{"formula": "diamminenickel(II) iodide", "sg": "Imm2", "xc": "r2SCAN+rVV10", "net moment [μB/atom]": 0.00}
{"formula": "NiCoF₆", "sg": "C2/m", "xc": "r2SCAN+U", "net moment [μB/atom]": 0.00}
{"formula": "lead sulfide", "sg": "Pnma", "xc": "r2SCAN+rVV10", "net moment [μB/atom]": 0.00}
{"formula": "RbTa(BO₃)₂", "sg": "R-3c", "xc": "r²SCAN", "net moment [μB/atom]": 0.00}
{"formula": "YbAgAs", "sg": "P-62m", "xc": "r²SCAN", "net moment [μB/atom]": 0.00}
{"formula": "Gd₂Pd₅S₈", "sg": "P-4m2", "xc": "r²SCAN", "net moment [μB/atom]": 0.00}
{"formula": "BaPbP2S6", "sg": "P21", "xc": "r2SCAN+rVV10", "net moment [μB/atom]": 0.00}
{"formula": "La2RuVO6", "sg": "P21/c", "xc": "r²SCAN", "net moment [μB/atom]": 0.10}
{"formula": "BAsO₃", "sg": "Pbcm", "xc": "r²SCAN", "net moment [μB/atom]": 0.00}
{"formula": "Al₂Si₃O₈F₂", "sg": "Cm", "xc": "r²SCAN", "net moment [μB/atom]": 0.00}
{"formula": "K₂PtSiS₄", "sg": "I4/mcm", "xc": "r²SCAN", "net moment [μB/atom]": 0.00}
{"formula": "LaCuPdO₄", "sg": "C2/c", "xc": "GGA-PBE", "net moment [μB/atom]": 0.00}
{"formula": "LaRhTe", "sg": "P213", "xc": "r²SCAN", "net moment [μB/atom]": 0.00}
{"formula": "Lu₅IrTl₂", "sg": "I4/mcm", "xc": "r²SCAN", "remark": "the magnetic order is undecided", "net moment [μB/atom]": 0.15}
{"formula": "NiVTe₂", "sg": "Pmna", "xc": "r2SCAN+rVV10", "net moment [μB/atom]": 0.00}
{"formula": "KCrSe2", "sg": "Fd-3m", "xc": "r²SCAN", "net moment [μB/atom]": 0.75, "experiment": "KCrSe2 (R-3m): saturation moment per atom = 0.6825 μB (in a saturating field, 2 K, vibrating-sample magnetometry)"}
{"formula": "CdZn₃Te₄", "sg": "I-42m", "xc": "HSEsol", "net moment [μB/atom]": 0.00}
{"formula": "LiNiRuF6", "sg": "R3", "xc": "r2SCAN+rVV10", "net moment [μB/atom]": 0.33}
{"formula": "TiVBr₄", "sg": "P2/m", "xc": "r2SCAN+U+rVV10", "remark": "the magnetic order is undecided", "net moment [μB/atom]": 0.17}
{"formula": "Ca2Al2O5", "sg": "Ima2", "xc": "r²SCAN", "net moment [μB/atom]": 0.00}
{"formula": "La₃Bi₅O₈Te₄", "sg": "Cm", "xc": "r2SCAN+D4", "net moment [μB/atom]": 0.00}
{"formula": "BeAlAsTe", "sg": "P3m1", "xc": "r2SCAN+rVV10", "net moment [μB/atom]": 0.00}
{"formula": "ZrSiH", "sg": "Cmcm", "xc": "GGA-PBE", "net moment [μB/atom]": 0.00}
{"formula": "Li₄ZnIrO₆", "sg": "C2", "xc": "HSE", "net moment [μB/atom]": 0.00}
{"formula": "Cs₁₂Cu₁₁O₁₂", "sg": "C2", "xc": "r²SCAN", "remark": "the magnetic order is undecided", "net moment [μB/atom]": 0.03}
{"formula": "Cd2AsCl2", "sg": "P21/c", "xc": "GGA-PBE", "net moment [μB/atom]": 0.00}
{"formula": "LaWO₃", "sg": "Pnma", "xc": "r²SCAN", "net moment [μB/atom]": 0.00}
{"formula": "Li₄PtN₂", "sg": "Immm", "xc": "r²SCAN", "net moment [μB/atom]": 0.00}
{"formula": "wurtzite-derived zinc antimony nitride", "sg": "Cmc2₁", "xc": "HSE", "net moment [μB/atom]": 0.00}
{"formula": "CsNi₂Se₂", "sg": "I4/mmm", "xc": "r2SCAN+rVV10", "remark": "the magnetic order is undecided", "net moment [μB/atom]": 0.49}
{"formula": "magnesium pyrovanadate", "sg": "C2/m", "xc": "r²SCAN", "net moment [μB/atom]": 0.00}
{"formula": "MgMn₁₉O₂₀", "sg": "C2/m", "xc": "r2SCAN+U", "remark": "the magnetic order is undecided", "net moment [μB/atom]": 0.38}